1. AuHgPd4Zr2 in No. 65: GAM density of states within about 0.4 eV of the Fermi level 0.496 states/eV per atom, highest zone-centre vibration of the computed cell 205.4 cm⁻¹
2. Sc3AlAsS3 in Immm: HSE06 hybrid DFT density of states within about 0.4 eV of the Fermi level 0.355 states/eV per atom, highest zone-centre vibration of the computed cell 332.6 cm⁻¹, energy of mixing from Sc4AsS3 and Al4AsS3 in the I4/mmm structure 38.59 meV/atom
3. BiSe2 in No. 72: DFT (PBEsol) density of states within about 0.4 eV of the Fermi level 0.273 states/eV per atom
4. η-Mn3N2, uniaxial strain ε = -0.8% along [001]: DFT (PBEsol) density of states within about 0.4 eV of the Fermi level 0.646 states/eV per atom, highest zone-centre vibration of the computed cell 634.6 cm⁻¹, largest spin moment on one atom 2.422 μB; vs experiment: unstrained Mn3N2 (I4/mmm): ordered moment 3.4 μB (for Mn, 11 K, neutron powder diffraction)